First-principles data

GaAl2Te3 in C2/m by rev-vdW-DF2 => calculated smallest direct gap 1.182 eV
B6P3NSb2 in P3m1 by GGA-PBEsol => energy of formation 0.17 eV/atom
La3Ni2 in I4/mmm by HSE06 (remark: without LO-TO splitting) => top optical phonon 118 cm-1
Fe4Co3Pt in I4/mmm by GGA-PBEsol => density 10.62 g/cm³, mean distance to the nearest neighbour 2.444 Å, lattice constant a 3.822 Å, lattice constant c 12.74 Å, mean distance from the Pt site to its 12 nearest neighbours 2.606 Å
In2Li2SrP2 in R-3m, at the lattice parameters of Na2Li2SrP2 by rMS-RPBEl => density of states within about 0.2 eV of the Fermi level 0.348 states/eV per atom
TiNbMo3Al3 in Pmm2 by r²SCAN => volume 15.7 Å³/atom
mercury indium sulfide (HgIn2S4) in I-4 by SevenNet-0+D3(BJ) (machine-learned potential) => bulk modulus 32 GPa
Mo4N3 in C2/m by HISS => volume 10.6 Å³/atom
VW3O8 in Pmmm by mBEEF (remark: doubtful: it includes the strain energy of another functional's geometry) => energy relative to the Immm order 26.54 meV/atom
MgLa2ZrO6 in R-3, biaxially strained by +0.5% in the (0001) plane by HSE06 => volume 13.2 Å³/atom
β-molybdenum disilicide in P6222, -1.5% [11-20] uniaxial strain, lateral dimensions fixed by Hartree-Fock => median energy of the optical transitions 9.900 eV
MnFe8Pt2Pd in Amm2 by EV93 (remark: not the ground state) => net moment 2.26 μB/atom
Mg2NiO4 in Cmmm, at the lattice parameters of Mg2PdO4 by r²SCAN => calculated band gap 1.57 eV
hexagonal PtSn, shear strain of +2.4% between the [11-20] and [1-100] directions by r²SCAN => mean distance to the nearest neighbour 2.748 Å, shortest distance from Sn to its first shell of neighbours 2.754 Å, longest distance from Sn to its first shell of neighbours 2.758 Å
germania (GeO2) in I41/amd by rigid-ion Morse (force field) => volume 10.2 Å³/atom; vs measured: GeO2 (P42/mnm): volume 9.22 Å³/atom (diffraction)
TaWC2 in Imm2 by BEEF-vdW => density of states within about 0.2 eV of the Fermi level 0.645 states/eV per atom